HSEsol run on Sr2PdIn2 (space group C2/m, no. 12) finished: D(E) averaged from about 0.2 eV below to about 0.2 eV above EF = 0.489 states/eV per atom
r2SCAN+SOC run on Heusler ScPd2Sn(110) surface, 4.6 Å thick layer finished: D(E) averaged from about 0.2 eV below to about 0.2 eV above EF = 0.573 states/eV per atom
DFT-r2SCAN run on CrSi (space group P4/nmm), (101) surface, 10.3 Å film finished: D(E) averaged from about 0.2 eV below to about 0.2 eV above EF = 0.386 states/eV per atom
optB88-vdW run on Ti2VN3(010) surface (space group P21/m, no. 11), 4.4 Å thick layer finished: D(E) averaged from about 0.2 eV below to about 0.2 eV above EF = 0.665 states/eV per atom
HSE12s+SOC run on ThC, (001) film, about 8 Å thick finished: D(E) averaged from about 0.2 eV below to about 0.2 eV above EF = 0.211 states/eV per atom
DFT-HSE06 run on CrAl4, (101)-oriented slab, ~12 Å thick ({215} of the parent tetragonal lattice), outermost Al replaced by Au finished: D(E) averaged from about 0.2 eV below to about 0.2 eV above EF = 0.325 states/eV per atom, spin polarization near the Fermi level = -17.93 %, maximum atom-resolved spin moment = 3.709 μB
DFT (LDA) run on PtPd2Te3Se3 (space group R3), sheet, 3 layers finished: D(E) averaged from about 0.2 eV below to about 0.2 eV above EF = 0.380 states/eV per atom
TM run on TiIr2(100) surface (space group Cmmm, no. 65), 7.7 Å thick layer finished: D(E) averaged from about 0.2 eV below to about 0.2 eV above EF = 0.875 states/eV per atom
DFT-HSE06 run on η-Mn3N2 (remark: not the ground state) finished: D(E) averaged from about 0.2 eV below to about 0.2 eV above EF = 0.249 states/eV per atom, spin polarization near the Fermi level = -27.41 %, maximum atom-resolved spin moment = 3.688 μB; vs observed: ordered moment = 3.4 μB (for Mn, 11 K, neutron powder diffraction)
DFT-PBEsol run on Ag7Cu3(010) surface (space group Amm2, no. 38), 7.9 Å thick layer finished: D(E) averaged from about 0.2 eV below to about 0.2 eV above EF = 0.273 states/eV per atom
r2SCAN+rVV10 run on Zr2CoGa (space group P21/m, no. 11) finished: D(E) averaged from about 0.2 eV below to about 0.2 eV above EF = 0.696 states/eV per atom
DFT-r2SCAN run on Zr6VGa2 (space group P-62m), (10-10) surface, 6.5 Å film finished: D(E) averaged from about 0.2 eV below to about 0.2 eV above EF = 1.146 states/eV per atom
DFT-PBEsol run on YHf4Ru5(110) surface (space group P4/mmm, no. 123), 9.1 Å thick layer finished: D(E) averaged from about 0.2 eV below to about 0.2 eV above EF = 0.773 states/eV per atom
r2SCAN+rVV10 run on Ta4CoAl (space group P4/mcc), (110) surface, 8.8 Å film finished: D(E) averaged from about 0.2 eV below to about 0.2 eV above EF = 1.080 states/eV per atom
DFT-PBEsol run on Pd8AgZn2 (space group Immm), (010) surface, 10.3 Å film finished: D(E) averaged from about 0.2 eV below to about 0.2 eV above EF = 1.102 states/eV per atom
DFT-r2SCAN run on MgZrNi2 (space group Fm-3m, no. 225) finished: D(E) averaged from about 0.2 eV below to about 0.2 eV above EF = 0.683 states/eV per atom, average Fermi velocity = 4.857 10⁵ m/s
DFT-HSE06 run on Sc4InGeC2(11-20) surface (space group P-6m2, no. 187), 6.6 Å thick layer finished: D(E) averaged from about 0.2 eV below to about 0.2 eV above EF = 0.235 states/eV per atom
r2SCAN+SOC run on W6Mo (space group I4/mmm, no. 139) finished: D(E) averaged from about 0.2 eV below to about 0.2 eV above EF = 0.399 states/eV per atom
HSEsol run on EuRh2Ge2 (space group I4/mmm, no. 139) finished: D(E) averaged from about 0.2 eV below to about 0.2 eV above EF = 0.265 states/eV per atom, spin polarization near the Fermi level = 16.91 %, maximum atom-resolved spin moment = 6.928 μB
HSE12 run on CaPt2AlSi(100) surface (space group P4/nmm, no. 129), 16.5 Å thick layer finished: D(E) averaged from about 0.2 eV below to about 0.2 eV above EF = 0.375 states/eV per atom
DFT-r2SCAN run on Ba2Cu3BiO6(101) surface (space group P4/mmm, no. 123), 7.3 Å thick layer finished: D(E) averaged from about 0.2 eV below to about 0.2 eV above EF = 0.468 states/eV per atom
mTASK run on LaIrAuAl5(100) surface (space group Imm2, no. 44), 10.3 Å thick layer finished: D(E) averaged from about 0.2 eV below to about 0.2 eV above EF = 0.363 states/eV per atom
DFT-HSE06 run on ZrAgAl(10-10) surface (space group P-62m, no. 189), 11.7 Å thick layer finished: D(E) averaged from about 0.2 eV below to about 0.2 eV above EF = 0.625 states/eV per atom
DFT-PBEsol run on Mg2ScCu (space group I4/mmm, no. 139) finished: D(E) averaged from about 0.2 eV below to about 0.2 eV above EF = 0.725 states/eV per atom, VRH shear modulus G = 30.91 GPa, Young's modulus (Voigt–Reuss–Hill average) = 78.58 GPa, C11 = 92.65 GPa, C12 = 33.48 GPa, C13 = 48.28 GPa